Li10Mg9Ta4O24 (P1) by r2SCAN meta-GGA => G 92 GPa, Young's modulus of elasticity 222 GPa
PbGe8Si7S32 (P-4) by r2SCANh => crystallographic density D_x 2.94 g/cc
TlSe2 (I4/mcm) by r2SCAN meta-GGA => G 6 GPa, Young's modulus of elasticity 17 GPa
Bi3SbS6 (Pm) by G₀W₀@r2SCAN (with r2SCAN's spin-orbit coupling added) => theoretical E_g^dir (G0W0+SOC) 1.40 eV, smallest vertical gap minus band gap by single-shot GW including spin-orbit effects 0.16 eV
YCrWO6 (Pna21) by r2SCAN meta-GGA => maximum local moment m_max 2.34 μB, μ_0M 0.00 T, energetic preference for ferromagnetism over the lowest-lying alternative ordering -7 meV per magnetic atom
GdTiO3 (Pnma) by HSE06 hybrid DFT => theoretical minimum direct band gap 2.00 eV
CuAl2Hf2N5 (R-3m), (0001) surface by r2SCAN meta-GGA (remark: may be polar) => surface energy σ 2.35 J/m²
Cu2InGaSe4 (Pmn21) by r2SCAN meta-GGA => enthalpy of formation -0.56 eV per atom
barium hexaselenodiphosphate(IV) (Ba2P2Se6) (P21/c) by r2SCAN meta-GGA => volume 29.6 Å^3/atom; vs experimental value: volume 28.68 Å³/atom (diffraction)
CsCuWTe4 (I-4), (3 1 0) surface by r2SCAN+rVV10 => surface energy σ 0.28 J/m²
Sr16Ti6IrTaO32 (P2/m) by r2SCANh => theoretical E_gap with SO coupling 1.93 eV, crystallographic density D_x 5.59 g/cc, energy above the convex hull of competing phases -5 meV per atom
LiAl7As6Se2 (Pmc21) by r2SCAN+rVV10 => magnetic moment 0.00 μB/atom
Hg2In8SnSe3S13 (R3m) by HSE06 hybrid DFT => theoretical E_gap 0.96 eV
Sc6V21C26 (Fm-3m) by r2SCAN meta-GGA => volume 9.7 Å^3/atom
Li2CdSiSe4 (P21) by r2SCAN+rVV10 => compression modulus 36 GPa
AuGe16F31 (P1) by r2SCAN+D4 => volume 16.1 Å^3/atom
Sc4Ti2C4NBr (P-3m1) by r2SCAN meta-GGA => volume 12.9 Å^3/atom
Y3InAs2Te2 (P3m1) by r2SCAN meta-GGA => enthalpy of formation -1.46 eV per atom
defect chalcopyrite manganese gallium sulfide by r2SCAN meta-GGA => compression modulus 45 GPa
Ag3TaTe4 (Pm) by r2SCAN meta-GGA => magnetic moment 0.00 μB/atom
Sc3Ga4TiO12 (P-1) by r2SCAN meta-GGA => G 69 GPa, Young's modulus of elasticity 181 GPa
Ca2Pt (Fm-3m) by r2SCAN meta-GGA => enthalpy of formation -0.80 eV per atom
YPd (Pnma) by r2SCAN meta-GGA => crystallographic density D_x 7.27 g/cc, energy above the convex hull of competing phases -62 meV per atom, cohesive energy E_c 5.03 eV per atom, electronic density of states at the Fermi level N(E_F) 0.64 per eV per atom
BaTh2S4 (Cmcm), (1 3 0) surface by r2SCAN meta-GGA => workfunction 2.32 eV